r2SCAN run on Na2S3 (sodium trisulfide) (C2/c, monoclinic) finished: volume = 21.7 Å^3/atom
r2SCAN run on LaBN (Cmcm, orthorhombic) finished: volume = 14.3 Å^3/atom
r2SCAN run on ScAg2Ga (F-43m) finished: volume = 17.7 Å^3/atom
r2SCAN run on PdMo5Nb6 (Immm, orthorhombic) finished: volume = 16.6 Å^3/atom
r2SCAN+U run on RbNi4(PO4)3 (Pnnm) finished: volume = 12.0 Å^3/atom
r2SCAN+U run on SrMnSe2O6 (P2_1/c, monoclinic) finished: volume = 15.9 Å^3/atom; vs measured: volume = 15.74 Å³/atom (298 K, diffraction)
r2SCAN run on Ir4AgB3 (Pmmm) finished: volume = 11.9 Å^3/atom
r2SCAN+rVV10 run on MnMoS4 (manganese tetrathiomolybdate) (Cmm2, orthorhombic) finished: volume = 17.7 Å^3/atom
r2SCAN run on Zn12Au7Ba2 (P-6, hexagonal) finished: volume = 18.6 Å^3/atom
r2SCAN+U run on Cu2Mn3O8 (C2/m) finished: volume = 10.1 Å^3/atom; vs measured: volume = 10.04 Å³/atom (diffraction)
r2SCAN+rVV10 run on HfU2Tl2Te6 (C2/m, monoclinic) finished: volume = 36.0 Å^3/atom
r2SCAN+rVV10 run on PuThNa2Te4 (P2/m, monoclinic) finished: volume = 32.6 Å^3/atom